{"formula": "Bi₁₂FeO₂₀", "sg": "I222", "xc": "r²SCAN+U", "elastic stiffness constant C44 [GPa]": 17.9, "elastic stiffness constant C55 [GPa]": 20.4, "elastic stiffness constant C66 [GPa]": 26.8}
{"formula": "La3Ga3Al8", "sg": "Immm", "xc": "r2SCAN", "spectral width of the hyperbolic regime [eV]": 0.00, "mean interband ε″ (800–2500 nm)": 56}
{"formula": "K₃Li₂RuF₉", "sg": "P-3m1", "xc": "HSE06", "theoretical E_gap [eV]": 2.44}
{"formula": "Co3InN", "sg": "Pm-3m", "xc": "r2SCAN", "unscreened Drude plasma energy [eV]": 2.87, "lowest plasmon energy ħω_pl [eV]": 15.07, "absorptance averaged over the solar spectrum in the opaque limit [%]": 52, "visible light transmission (VLT) through a 10 nm film [%]": 29, "mean interband ε″ (800–2500 nm)": 19}
{"formula": "Y₂NiCu₄Ga₃", "sg": "P-4m2", "xc": "r2SCAN", "real permittivity ε′ at 633 nm": -11, "imaginary dielectric function ε_2(633 nm)": 11}
{"formula": "La₆AsP₃Se₂", "sg": "C2/m", "xc": "r²SCAN+rVV10", "spectral width of the hyperbolic regime [eV]": 0.00, "mean interband ε″ (800–2500 nm)": 0.75}
{"formula": "FrCrP₂S₇", "sg": "C2", "xc": "r²SCAN+rVV10", "energy above hull (E_hull) [meV atom⁻¹]": 0.0, "density [g/cm³]": 3.34, "energy of formation including the spin-orbit interaction [eV atom⁻¹]": -0.736}
{"formula": "MoCrMnGa", "sg": "F-43m", "xc": "r2SCAN", "interband contribution to ε_2 at 3 eV": 23, "interband contribution to ε_2 at 5 eV": 10}
{"formula": "MnNb₄Te₈", "sg": "P6₃/mmc", "xc": "r²SCAN+rVV10", "formation energy from the elements [eV atom⁻¹]": -0.57}
{"formula": "C₉H₁₀BF₄NO₂", "sg": "P-1", "xc": "r²SCAN+rVV10", "energy separation between the two highest valence bands [eV]": 0.26}
{"formula": "A15 Ti₃Ir", "xc": "r2SCAN", "cell volume per atom [Å3/atom]": 15.7, "observed": "volume 15.71 Å³/atom (diffraction)"}
{"formula": "skutterudite Sn₃Ir₂S₃", "xc": "r2SCAN", "energy separation between the two highest valence bands [eV]": 0.62}
{"formula": "V₂Ru₃In", "sg": "P4/mmm", "xc": "r2SCAN", "V 3d partial density of states at the Fermi level per eV per V atom": 1.28, "Ru 4d partial density of states at the Fermi level per eV per Ru atom": 0.55, "In 5s partial density of states at the Fermi level per eV per In atom": 0.018, "In 5p partial density of states at the Fermi level per eV per In atom": 0.18}
{"formula": "Sr₃ZnON₂", "sg": "P4/mmm", "xc": "r²SCAN shifted to the HSE06 gap", "long-wavelength refractive index": 2.24, "high-frequency relative permittivity": 5.03, "n at 589 nm": 2.49, "optical anisotropy Δn in the long-wavelength limit": 0.428, "birefringence at a wavelength of 589 nm": 0.733, "direct optical absorption onset E_onset at 1 μm⁻¹ [eV]": 2.30}
{"formula": "Na₂ErSbS₄", "sg": "P2/m", "xc": "r2SCAN", "electron effective mass m_n* (density of states) [m_0]": 0.70, "effective DOS N_c (T = 300 K) [cm⁻³]": 1.5e+19, "energy offset of the second conduction band from the first [eV]": 0.57, "hole eff. mass [m_0]": 0.61, "valence band DOS mass [m_0]": 0.96, "effective density of states in the valence band at 300 K [cm⁻³]": 2.4e+19}
{"formula": "elpasolite Cs₂KCeF₆", "xc": "r²SCAN+U", "G-modulus [GPa]": 14.6, "modulus of elasticity in tension [GPa]": 37.8, "Poisson's ratio σ": 0.30, "density [g/cm³]": 4.12, "K [GPa]": 31.5, "A^U": 1.6}
{"formula": "Sr₂ZnRhO₆", "sg": "P2₁/c", "xc": "r2SCAN", "electron effective mass m* [m_0]": 1.90}
{"formula": "Pd₂PtAg₂Au₂", "sg": "C2/m", "xc": "r2SCAN", "elastic stiffness constant C44 [GPa]": 57.0, "elastic stiffness constant C55 [GPa]": 39.4, "elastic stiffness constant C66 [GPa]": 63.1, "elastic stiffness constant C15 [GPa]": -21.5, "elastic stiffness constant C25 [GPa]": 1.4, "elastic stiffness constant C35 [GPa]": 23.2}
{"formula": "Ag₃Au₅", "sg": "Pmm2", "xc": "r2SCAN", "interband contribution to ε_2 at 3 eV": 7.1, "interband contribution to ε_2 at 5 eV": 4.4}
{"formula": "Rh2FeAl", "sg": "P4/mmm", "xc": "r2SCAN", "electric field gradient V_zz at Rh [×10²¹ V/m²]": 0.05, "(V_xx − V_yy)/V_zz at the Rh site": 0.00, "electric field gradient V_zz at Fe [×10²¹ V/m²]": -0.62, "(V_xx − V_yy)/V_zz at the Fe site": 0.00, "electric field gradient V_zz at Al [×10²¹ V/m²]": -0.43, "(V_xx − V_yy)/V_zz at the Al site": 0.00}
{"formula": "CuZnF₆", "sg": "R-3", "xc": "r2SCAN", "interband contribution to ε_2 at 3 eV": 2.8, "interband contribution to ε_2 at 5 eV": 0.88}
{"formula": "Mg₂GeI₆", "sg": "P-31m", "xc": "r²SCAN+rVV10", "effective hole mass parallel to the ab plane [m_0]": 1.7, "effective mass of holes in the c direction [m_0]": 0.95}
{"formula": "SrLa2BeO5", "sg": "Pna21", "xc": "r2SCAN", "cell volume per atom [Å3/atom]": 13.3}
{"formula": "P₂N₇H₁₂Br", "sg": "P-1", "xc": "r²SCAN+rVV10", "elastic stiffness constant C24 [GPa]": 3.7, "elastic stiffness constant C25 [GPa]": 2.1, "elastic stiffness constant C26 [GPa]": 5.3, "elastic stiffness constant C34 [GPa]": 6.6, "elastic stiffness constant C35 [GPa]": 0.6, "elastic stiffness constant C36 [GPa]": -0.1}